{"formula": "tetragonal Ru₄RhAl₅(101)", "sg": "P4/m", "case": "10.8 Å thick film", "xc": "HISS", "calculated bandgap energy [eV]": 0.00}
{"formula": "tetragonal ordered Zr₀.₅Ti₁.₅Ge(100)", "sg": "I4mm", "case": "5.6 Å thick film", "xc": "HSE06 hybrid DFT", "calculated bandgap energy [eV]": 0.00}
{"formula": "tetragonal ThNiSi(100)", "sg": "I4₁md", "case": "8.1 Å thick film", "xc": "HSE06 hybrid DFT", "calculated bandgap energy [eV]": 0.00}
{"formula": "rhombohedral VMo₄", "sg": "R3̄m", "xc": "vdW-DF-cx", "calculated bandgap energy [eV]": 0.00}
{"formula": "hexagonal Pt₂Si₃(101̄0)", "sg": "P6₃/mmc", "case": "13.5 Å thick film", "xc": "DFT-LDA", "calculated bandgap energy [eV]": 0.00}
{"formula": "tetragonal Cu₂NiAsS₄(100)", "sg": "I4̄2m", "case": "13.0 Å thick film", "xc": "HISS", "calculated bandgap energy [eV]": 0.00}
{"formula": "orthorhombic CdHg₂STe₂(100)", "sg": "Imm2", "case": "6.7 Å thick film", "xc": "HISS+SOC", "calculated bandgap energy [eV]": 1.45}
{"formula": "tetragonal FeRhNi₂(100)", "sg": "I4/mmm", "case": "5.3 Å thick film", "xc": "HSE12s", "calculated bandgap energy [eV]": 0.00}
{"formula": "hexagonal DyAgPb", "sg": "P6₃mc", "xc": "HSE12s", "calculated bandgap energy [eV]": 0.00}
{"formula": "monoclinic cobalt ditelluride(100)", "sg": "C2/m", "case": "9.6 Å thick film", "xc": "DFT-LDA", "calculated bandgap energy [eV]": 0.00, "experiment": "bulk CoTe2 (Pnnm): band gap = 0 eV (a metal, no gap)"}
{"formula": "InAl2P2Sb", "sg": "I-4m2", "case": "(100) surface, 6.2 Å film", "xc": "GW (G₀W₀@r²SCAN)", "calculated bandgap energy [eV]": 1.11}
{"formula": "monoclinic strontium selenite(100)", "sg": "P2₁/m", "case": "8.4 Å thick film", "xc": "HSE06 hybrid DFT", "calculated bandgap energy [eV]": 5.35}